MoSi2O6 (space group C2/c), neutral Cu interstitial, 36-atom cell by HSE => N(E) within ~0.4 eV of E_F 0.007 states/eV per atom, net magnetic moment of the simulation cell (spin only) 1 Bohr magnetons, highest spin moment of any atom 0.944 Bohr magnetons
WTi2SnS8 (space group C2/m), neutral Sn(Ti), 36 atoms/cell by r²SCAN => N(E) within ~0.4 eV of E_F 0.319 states/eV per atom
La6Rh2CoPt (space group R3), neutral H(i), 30 atoms/cell by LDA => N(E) within ~0.4 eV of E_F 0.729 states/eV per atom
IrNiSi (space group F-43m), Zn(Si), 1 of 8 replaced by r2SCAN+SOC => N(E) within ~0.4 eV of E_F 0.497 states/eV per atom
ScCu8Sn3 (space group P3m1), neutral H(i), 36 atoms/cell by HSE => N(E) within ~0.4 eV of E_F 0.267 states/eV per atom
BaIr2Ga9 (space group P6/mmm), Ru(Ir), 1 of 4 replaced by r²SCAN => N(E) within ~0.4 eV of E_F 0.188 states/eV per atom
inverse spinel cobalt orthotitanate (space group Imma) by GGA-PBEsol (remark: not the ground state; doubtful: the moment doesn't fit the electron count, so bands are partly filled on this k-mesh) => N(E) within ~0.4 eV of E_F 0.712 states/eV per atom, spin polarisation of the electronic states near the Fermi level -56.17 %, highest spin moment of any atom 2.498 Bohr magnetons; vs observed: Co2TiO4 (alloy, Fd-3m): ordered moment 2.11 μB (for Co, 1.6 K, neutron powder diffraction)
La2ScZrAs4 (space group P2/m), neutral V(La) (site 2 of 2), 32 atoms/cell by GGA-PBEsol => N(E) within ~0.4 eV of E_F 0.249 states/eV per atom
LaYRu4 (space group F-43m) by rev-vdW-DF2 => N(E) within ~0.4 eV of E_F 1.388 states/eV per atom
Ru3P2 (space group P-3m1), neutral V(P), 30 atoms/cell by GGA-PBEsol => N(E) within ~0.4 eV of E_F 0.651 states/eV per atom
ZrRhAl2 (space group P4/mmm), Ga substituting for Al, 1 in 16 by r2SCAN+SOC => N(E) within ~0.4 eV of E_F 0.537 states/eV per atom
NbRh (space group P4/mmm) by LAK => N(E) within ~0.4 eV of E_F 0.854 states/eV per atom
La2Y2Ge2O (space group I4/mmm), B(O), 1 of 5 replaced by r²SCAN (remark: doubtful: the average over energy may be far from the value at the Fermi level itself, and can even change the other way) => N(E) within ~0.4 eV of E_F 0.642 states/eV per atom
tetrataenite (NiFe), Ge(Ni), x_Ge = 25% by HSE => N(E) within ~0.4 eV of E_F 0.363 states/eV per atom, spin polarisation of the electronic states near the Fermi level -37.77 %, net magnetic moment of the simulation cell (spin only) 13.74 Bohr magnetons, highest spin moment of any atom 3.183 Bohr magnetons
Sc4C2SSe (space group P-6m2), P(C), 1 of 8 replaced by HISS => N(E) within ~0.4 eV of E_F 0.114 states/eV per atom
HfZr4TiN6 (space group P3m1), O(N) (site 1 of 6), 1 of 18 replaced by HSE => N(E) within ~0.4 eV of E_F 0.267 states/eV per atom
TaRu2Pt (space group P4/mmm) by GGA-PBEsol => N(E) within ~0.4 eV of E_F 0.771 states/eV per atom
Y4AsSe3 (space group Cmmm), neutral Se(i), 32 atoms/cell by r²SCAN => N(E) within ~0.4 eV of E_F 0.359 states/eV per atom
Cs2IrClBr5 (space group I4mm), neutral V(Cs), 36 atoms/cell by HSE => N(E) within ~0.4 eV of E_F 0.290 states/eV per atom, spin polarisation of the electronic states near the Fermi level -65.87 %, net magnetic moment of the simulation cell (spin only) 5 Bohr magnetons, highest spin moment of any atom 0.812 Bohr magnetons
Sc6P3As2Sb (space group C2/m), neutral V(Sc) (next to 2 As, 3 P and 1 Sb), 36 atoms/cell by LDA => N(E) within ~0.4 eV of E_F 0.289 states/eV per atom
Ca2Cu4Si3P (space group P4mm), Se substituting for P, 1 in 4 by r²SCAN => N(E) within ~0.4 eV of E_F 0.239 states/eV per atom
La2Zn5Sn (space group P21/m) by rev-vdW-DF2 => N(E) within ~0.4 eV of E_F 0.476 states/eV per atom
Ti3WAl2C2 (space group P3m1), Ag(Ti) (site 2 of 3), 1 of 12 replaced by BEEF-vdW => N(E) within ~0.4 eV of E_F 0.470 states/eV per atom
rock-salt HfC (space group Fm-3m), F substituting for C, 3.7% F by r²SCAN => N(E) within ~0.4 eV of E_F 0.150 states/eV per atom
MgRuO4 (space group P2/c) by GGA-PBEsol => N(E) within ~0.4 eV of E_F 0.618 states/eV per atom
Ti2Ta5Nb (space group I4/mmm), neutral V(Ta) (next to 8 Ta), 32 atoms/cell by rev-vdW-DF2 => N(E) within ~0.4 eV of E_F 1.422 states/eV per atom
gersdorffite-P213 (nickel arsenic sulfide), neutral S(Ni), 24 atoms/cell by HISS => N(E) within ~0.4 eV of E_F 0.320 states/eV per atom
Ti2Sn (space group P63/mmc) by r2SCAN+SOC (remark: doubtful: the average over energy may be far from the value at the Fermi level itself, and can even change the other way) => N(E) within ~0.4 eV of E_F 0.784 states/eV per atom
MgRhPdZn (space group F-43m), Cd(Mg), 1 of 8 replaced by r2SCAN+SOC => N(E) within ~0.4 eV of E_F 0.287 states/eV per atom
BaPb3V2O8 (space group Amm2) by r²SCAN (remark: doubtful: the run may have ended in a false, metastable or unconverged electronic or spin state) => N(E) within ~0.4 eV of E_F 0.271 states/eV per atom, spin polarisation of the electronic states near the Fermi level 98.71 %
PdAl2 (space group Fm-3m), Li(Al), 1 of 32 replaced by HSE (remark: doubtful) => N(E) within ~0.4 eV of E_F 0.297 states/eV per atom
AgIn (space group P6/mmm), Li(Ag), 1 of 18 replaced by HSE => N(E) within ~0.4 eV of E_F 0.322 states/eV per atom